We ran PET-OMat-S (machine-learned potential) on a substitutional La impurity at the Mg site (site 2 of 3) in ordered Mg0.375Zn0.625O (space group Pm) (1 of 6 replaced) and found that its substitutional energy is -0.24 eV. We ran DFT (PBEsol) on S substituting for F in rock-salt NaF (space group Fm-3m) (1 in 16) and found that its net spin magnetisation per cell is 0.999 μB and its largest atomic spin magnetic moment is 0.489 μB. We ran WC on Fe2CoNi (space group P4/mmm) and found that its net magnetic moment μ is 1.98 μ_B/atom. We ran HSE06@PBE on the (11-20) facet of CuPt-type In0.5Ga0.5P (8.0 Å thin film) and found that its electron affinity is 3.68 eV. When Al substituting for Zn (site 1 of 2) in MgCdZn2S4 (space group R3m) (1 in 8) is calculated with DFT (PBE) (remark: doubtful: it includes the strain energy of another functional's geometry), the substitutional energy is 0.58 eV. We ran vdW-DF-C09 on P substituting for C in TiTaC2 (space group R-3m) (1 in 14) and found that its density of states N(E) averaged over approximately E_F ± 0.4 eV is 0.308 states/eV per atom. When a substitutional Zn impurity at the Ga site in ordered In0.5Ga0.5Se (space group P-3m1) (biaxial ε_∥ = -1.2% on (0001), doping level 1/8) is calculated with PBE+D4 (remark: doubtful: it includes the strain energy of another functional's geometry), the substitutional energy is 0.53 eV. We ran DFT (LDA) on a sheet of Ge2SSe (space group P21/m) (1 layer) and found that its ionization potential (IP) is 4.47 eV. As measured, Ge2SSe (alloy, Pnma) has an ionisation energy of 5.6 eV (XPS). When the (11-20) facet of hexagonal CdTe (9.2 Å thin film) is calculated with SCAN, the electron affinity is 3.65 eV. When CdTe (zinc blende, F-43m) is measured, the electron affinity is 4.3 eV. When Al2Ga4PN5 (space group P1) is calculated with SevenNet-l3i5 (machine-learned potential), the formation enthalpy is -0.59 eV per atom. We ran DFT (r2SCAN) on a neutral Ge monovacancy (next to 1 C) in Ge3C (space group P63mc) (32-site supercell) (remark: doubtful) and found that its density of states N(E) averaged over approximately E_F ± 0.4 eV is 0.182 states/eV per atom. When a two-dimensional crystal of Janus SnSSe (1 ML) is calculated with SCAN (remark: doubtful), the electron affinity is 5.42 eV. We ran GFN1-xTB (tight binding) on 4H-NbSe2 (space group P-6m2) (remark: doubtful: it relaxed to a cell whose proportions differ from the given one's by over 8%) and found that its density of states N(E) averaged over approximately E_F ± 0.4 eV is 1.054 states/eV per atom. When Hf2ZrS6 (space group P-31m) is calculated with DFT (PBE), the calculated min. direct gap is 1.496 eV. We ran DFT (r2SCAN) on CuGaS2 (space group Cm) (ε_biaxial = -1%, strain plane (10-10)) and found that its density of states N(E) averaged over approximately E_F ± 0.4 eV is 0.107 states/eV per atom. When a substitutional As impurity at the Si site (site 3 of 3) in Ti3Ta2Si3 (space group Ama2) (1 of 12 replaced) is calculated with rev-vdW-DF2, the density of states N(E) averaged over approximately E_F ± 0.4 eV is 0.776 states/eV per atom. We ran DFT (PBEsol) on a neutral O monovacancy (next to 2 Nb) in Ba2FeNbO6 (space group P4/mmm) (30-site supercell) (remark: not the ground state) and found that its average outward relaxation of the first-neighbor shell around the defect is 0.144 Å and its maximum host-atom displacement is 0.279 Å. When 1T-PtTe2 is calculated with PBE+D3(BJ)-ATM, the atomic volume is 24.4 Å³/atom. In experiments on it, the volume is 24.43 Å³/atom (diffraction). We ran r²SCAN+D3(BJ) on the (100) facet of SrBiO2Cl (space group Cmcm) (11.4 Å thin film) and found that its electron affinity is 4.06 eV. We ran DFT (LDA) on a substitutional Br impurity at the Cl site (next to 1 Mg and 2 Zn) in a sheet of Mg2ZnCl6 (1 of 18 replaced) and found that its ionization potential (IP) is 7.90 eV. We ran DFT (r2SCAN) on the (010) surface of HfZrTiN3 (space group Imm2) (4.4 Å film) and found that its density of states N(E) averaged over approximately E_F ± 0.2 eV is 0.482 states/eV per atom. We ran optB88-vdW on a neutral O vacancy (site 1 of 4) in Ba2Hf7O16 (space group R-3) (25-atom cell, from the pure elements) (remark: doubtful: it includes the strain energy of another functional's geometry) and found that its ΔE_f is 6.82 eV. We ran DFT (PBEsol) on the (100) facet of Ti3TaNi2Al6 (space group P2/m) (6.7 Å thin film) and found that its mean distance to the closest neighbouring atom is 2.544 Å, its slab thickness d between the centres of the outermost atoms is 4.977 Å and its shortest interatomic distance is 2.372 Å. When a neutral Se monovacancy (site 6 of 6) in ordered Cd0.5Hg0.5Se (space group P1) (24-site supercell) is calculated with PBEsol0, the calculated maximum bandgap in the neighbourhood of the Fermi energy is 1.763 eV and the calculated gap between the highest occupied and lowest unoccupied levels is 1.763 eV.